Computed values

Formula & Space group & Method & Volume [Å³/atom] & expt. \\
\hline
Cu$_{2}$As & #129 & DFT-PBE & 14.5 & volume = 14.21 Å³/atom (diffraction) \\